| formula | symmetry | case | theory | remark | average volume per atom [Å3/atom] | experiment |
|---|---|---|---|---|---|---|
| CuBiSe2 | R3m | - | r²SCAN | - | 28 | - |
| rock-salt ZnO | - | +1.5% strain applied along the [001] axis | rigid-ion Morse (force field) | - | 9 | unstrained ZnO (P63mc): volume = 11.80 Å³/atom (diffraction) |
| Cs2GaScO4 | P2/m, no. 10 | - | r2SCAN+D3(BJ) | - | 15 | - |
| Mo3SnS7Te | P3m1, no. 156 | +1% strain applied along the [1-100] axis | rVV10 | - | 21 | - |
| Sr2LaSi6 | P6/mmm | - | PBEsol | - | 22 | - |
| In3Te2 | C2/m, no. 12 | - | r2SCAN+SOC | - | 31 | - |
| Ba2Zn3 | P-3m1, no. 164 | - | r²SCAN | - | 33 | - |
| Ga4NAs2Sb | I-4 | - | PBEsol | - | 20 | - |
| Pb3SeO4I2 | Amm2, no. 38 | - | PBEsol | - | 21 | - |
| CaLa2Zn3 | P4/mmm, no. 123 | - | PBEsol | - | 25 | - |
| Ge2Sc | Fmmm, no. 69 | - | LDA | - | 18 | - |
| VCo3S4 | P-43m, no. 215 | - | rSCAN | - | 17 | - |
| ZrAg5 | P-62m | - | PBEsol | - | 17 | - |
| Cd3Sn | Pm-3m, no. 221 | - | PBEsol | - | 23 | - |
| Te | Pm-3m, no. 221 | - | PBEsol | doubtful: two programs disagree under PBEsol | 31 | Te (P3221): volume = 33.77 Å³/atom (diffraction) |
| D022 VNi3 | - | ε_biax = +1.5% in the (001) plane | AM05 | - | 11 | unstrained VNi3 (I4/mmm): volume = 11.14 Å³/atom (diffraction) |
| TiWSi2C4 | P3m1, no. 156 | - | r2SCAN+SOC | - | 12 | - |
| SrZn2Al2 | I4/mmm | - | WC | - | 20 | - |
| HgSe | Cmc21 | - | r²SCAN | - | 30 | HgSe (F-43m): volume = 28.15 Å³/atom (diffraction) |
| Mg3IrNi2In3 | P-62m, no. 189 | - | HSE06 | - | 17 | - |
| Be2SSe | P-4m2, no. 115 | at 3 GPa | PBEsol | - | 15 | - |
| In2GaAlAs3P | Cm, no. 8 | - | MACE-MPA-0+D3(BJ) (machine-learned potential) | - | 25 | - |
| CsZnP | P6_3/mmc, no. 194 | - | LDA | - | 27 | - |
| Mg4SSeTe2 | P3m1, no. 156 | - | LDA | - | 28 | - |